Computed values

compound & symmetry & case & lab value & functional & result \\
\hline
rhombohedral WSTe & R3m, No. 160 & ε$_{biax}$ = -0.5% in the (0001) plane & - & PET-OMat-S+D3(BJ) (machine-learned potential) & lowest optical phonon at the zone centre (negative if imaginary) 155.2 cm⁻¹ \\
cubic Li$_{3}$Bi & - & under uniaxial strain of -0.75% in the [111] direction & - & PBE+D3(BJ) & lowest optical phonon at the zone centre (negative if imaginary) 193.6 cm⁻¹ \\
cubic HfNiSn & F-43m, No. 216 & at the lattice parameters of HfPdSn & - & PET-OMat-S (machine-learned potential) & lowest optical phonon at the zone centre (negative if imaginary) 133.1 cm⁻¹ \\
tetragonal ScAlN$_{2}$ & P4/mmm, No. 123 & at the lattice parameters of ScGaN$_{2}$ & - & MACE-MPA-0 (machine-learned potential) & lowest optical phonon at the zone centre (negative if imaginary) -105.4 cm⁻¹ \\
trigonal CdSiNSb & P3m1, No. 156 & under uniaxial strain of -0.75% in the [1-100] direction & - & DFT-PBE & lowest optical phonon at the zone centre (negative if imaginary) 66.65 cm⁻¹ \\
monoclinic WMoS$_{2}$Se$_{2}$ & Pm, No. 6 & under uniaxial strain of +3% in the [100] direction & - & PBE+D3(BJ) & lowest optical phonon at the zone centre (negative if imaginary) 117.2 cm⁻¹; mean electronic relative permittivity 13.56; long-wavelength refractive index (mean over directions) 3.682 \\
hexagonal InCuGa$_{2}$O$_{4}$ & P-6m2, No. 187 & - & - & DFT-PBEsol & lowest optical phonon at the zone centre (negative if imaginary) 48.94 cm⁻¹ \\
CuAu-ordered GaAlAs2 & P-4m2 & -1% uniaxial strain along [001] & - & GFN1-xTB (tight binding) & lowest optical phonon at the zone centre (negative if imaginary) 57.49 cm⁻¹ \\
hexagonal InGaO$_{3}$ & - & - & - & DFT-PBEsol & lowest optical phonon at the zone centre (negative if imaginary) 82.20 cm⁻¹; mean electronic relative permittivity 4.545; long-wavelength refractive index (mean over directions) 2.132 \\
ZrAsBr & - & isolated sheet, both in-plane lattice constants changed by +4% & - & PET-MAD-S 1.6 (machine-learned potential) & lowest optical phonon at the zone centre (negative if imaginary) 83.99 cm⁻¹ \\
trigonal KNaSeO$_{4}$ & P-3m1, No. 164 & - & - & MACE-MPA-0+D3(BJ) (machine-learned potential) & lowest optical phonon at the zone centre (negative if imaginary) -26.60 cm⁻¹ \\
rhombohedral Pb$_{3}$Si$_{3}$N$_{8}$ & R3, No. 146 & - & - & SevenNet-l3i5 (machine-learned potential) & lowest optical phonon at the zone centre (negative if imaginary) 62.30 cm⁻¹ \\
wolframite-type MgWO$_{4}$ & P2/c, No. 13 & +1.6% equibiaxial strain in (100), other strain components zero & unstrained MgWO4 (P2/c): refractive index = 2.0478 (at 633 nm, middle principal value, prism coupler) & DFT-PBEsol & lowest optical phonon at the zone centre (negative if imaginary) 93.39 cm⁻¹; mean electronic relative permittivity 4.399; long-wavelength refractive index (mean over directions) 2.098 \\
rhombohedral GaB$_{4}$N$_{4}$P & R3m, No. 160 & - & - & PET-OMat-S (machine-learned potential) & lowest optical phonon at the zone centre (negative if imaginary) 150.0 cm⁻¹ \\
orthorhombic Tl$_{2}$InI$_{3}$ & Cmmm, No. 65 & - & - & PET-MAD-S 1.6 (machine-learned potential) & lowest optical phonon at the zone centre (negative if imaginary) -29.66 cm⁻¹ \\
orthorhombic LuHf$_{2}$Zr & Pmm2, No. 25 & - & - & DFT-PBE & lowest optical phonon at the zone centre (negative if imaginary) 69.20 cm⁻¹ \\